DFT results

Compound & Space group & Case & Method & Remark & Result & expt. \\
\hline
tetragonal Rb₂SrCdP₂ & P-4m2 & - & HSE06 hybrid DFT & - & formation energy per atom -0.60 eV/atom & - \\
w-indium nitride & - & - & GGA-PBEsol & without LO-TO splitting & top zone-centre optical mode 561 cm-1 & InN (F-43m): highest zone-centre phonon 457 cm⁻¹ (film, Raman scattering) \\
orthorhombic MnFe₂ & Fmmm & - & GGA-PBEsol & - & formation energy per atom 0.05 eV/atom & - \\
monoclinic Ge₂H₄O₂SSe & Pc & under 1 GPa pressure & HSE06+D3 & - & length of lattice vector a 5.563 Å; lattice constant b 6.193 Å; lattice constant c 8.610 Å; calculated density 3.451 g/cm^3; mean nearest-neighbor separation 1.605 Å; d_min(H–first shell) 1.507 Å & - \\
SnMg2F6 & P-62m & - & GGA-PBEsol & - & m_h* (harmonic average over directions) 2.877 mₑ & - \\
tetragonal Cd₂GeSiP₄ & I-4 & - & HSE06 hybrid DFT & - & theoretical E_g^dir 2.112 eV & - \\
rhombohedral Mn₃TeO₆ (manganese orthotellurate) & R-3 & - & r2SCAN meta-GGA & - & calculated density 5.331 g/cm^3; mean nearest-neighbor separation 1.983 Å; length of lattice vector a 8.863 Å; lattice constant c 10.67 Å; avg. NN distance at the Te site (6 neighbors) 1.933 Å & density 5.31 g/cm³ (Mg3TeO6 type, X-ray density), a = 8.867, c = 10.673 Å (293 K, diffraction) \\
hexagonal WS₂ (tungsten disulfide) & P-6m2 & under 0.5 GPa pressure & GFN1-xTB (tight binding) & doubtful: it relaxed to a cell whose proportions differ from the given one's by over 8% & volume 17.3 Å³ per atom & WS2 (R3m) at ambient pressure: volume 17.74 Å³/atom (diffraction) \\